Calculated properties

[HISS] TlLiMg3O4 (Cm): V/N = 12.5 A^3/atom
[r2SCAN+rVV10] BN (Fmm2), at 1.5 GPa: V/N = 8.6 A^3/atom [experimental value: BN (F-43m) at ambient pressure: volume = 5.91 Å³/atom (diffraction)]
[r2SCAN] Li6PO5I (F-43m) (remark: without LO-TO splitting): top zone-centre optical mode = 1018 cm^-1
[HSE06] ordered Cu2ZrSe1.5S1.5 (Cm): calculated minimum direct band gap = 1.527 eV
[PET-OMat-S (machine-learned potential)] NbZn2Ga (P4/mmm), -2.25% uniaxial strain along [100], other dimensions held: ΔE vs. the undeformed cell = 5.660 meV per atom, axial stress under uniaxial loading (tensile positive) = -5.254 GPa
[PBEsol] Ge4TeSe7 (P3m1): bulk modulus K = 29 GPa
[PBEsol] InSn (Pmmn): calculated density = 7.489 g/cm^3
[r2SCAN] Rb4HCl2Br (P2/m), +0.5% uniaxial strain along [100]: V/N = 36.2 A^3/atom